Computed values

formula, symmetry, system, experiment, theory, computed band gap [eV]
SnPbSi6, P-42m, -, -, PBEsol, 0.00
hexagonal SnCu3, "P6_3/mmc, hexagonal", "biaxially strained by +2% in the (0001) plane, cell otherwise fixed", "unstrained SnCu3 (phase not stated): band gap = 0 eV (a metal, no gap)", HSE06, 0.00
LiGaS2, P-4m2, -, "LiGaS2 (Pna21): band gap = 3.93 eV (300 K, optical absorption)", rSCAN, 2.72
trigonal ZrTlCsF6, "P312, trigonal", -, -, AM05, 5.35
tetragonal ordered CdS0.6Te0.4, "I-4m2, tetragonal", -, "CdS0.6Te0.4 (alloy): optical gap = 1.54 eV (film, direct allowed transition, Tauc plot)", r2SCANh, 1.43
orthorhombic Ga2Co3Ge, "Cmmm, orthorhombic", -, -, r2SCAN, 0.00
orthorhombic ordered CsMg0.5Cd0.5As0.5P0.5, "I2_12_12_1, orthorhombic", -, -, DSH, 1.75
Bi2Pd, Fm-3m, -, "Bi2Pd (phase not stated): band gap = 0 eV (a metal, no gap)", LDA, 0.00
rhombohedral ordered PbZnS0.5Se1.5, "R3m, rhombohedral", with the lattice vectors of Hg2Zn2SSe3, -, HISS+SOC, 0.71
rhombohedral NiV3Nb2, "R-3m, rhombohedral", -, -, r2SCAN, 0.00
GaTaO4, Cmmm, +3% uniaxial strain along [010], "unstrained GaTaO4 (P2/c): band gap = 4.61 eV (powder, diffuse reflectance)", PBEsol, 2.12
GaAs, -, "biaxially strained by +2% in the (110) plane, cell otherwise fixed", "unstrained GaAs (zincblende, F-43m): band gap = 1.42 eV (300 K, spectroscopic ellipsometry)", MGGAC, 1.61
Ta2Li, P21/m, on the lattice of Ta2Cu, -, HSE06, 0.00
trigonal ordered Na0.5Li0.5BeSb, "P-3m1, trigonal", +1.2% [11-20] uniaxial strain, -, evGW0@r2SCAN, 1.60
hexagonal TiSSe, "P6_3mc, hexagonal", with the lattice vectors of SnSSe, -, PBEsol+DMFT, 0.47
rhombohedral Pd3O8, "R-3, rhombohedral", with the lattice vectors of Ni3O8, -, PBEsol+SOC, 0.00
tetragonal ordered KMg0.5Cd0.5Bi, "P-4m2, tetragonal", -, -, r2SCAN, 0.33
CsLaSe2, P-3m1, on the lattice of CsYSe2, -, SCAN, 2.34
monoclinic ordered Mg0.4Cd0.4Zn0.2S, "Cm, monoclinic", -, -, PBE0+SOC, 3.73
tetragonal ordered Sc0.75In0.25N, "P4/mmm, tetragonal", -, -, HSEsol, 1.30
orthorhombic CdPb3Te2S2, "Pmmm, orthorhombic", -, -, HSE06, 0.50
rhombohedral PdZnLa2O6, "R-3, rhombohedral", -, -, GW (G0W0 from HSE06), 3.65
triclinic ordered Mg0.5Cd0.5SnPAs, "P1, triclinic", -, -, PBEsol, 0.43
tetragonal CoRuTiP2, "I-4m2, tetragonal", with the lattice vectors of ScRuCoP2, -, HSE06, 0.00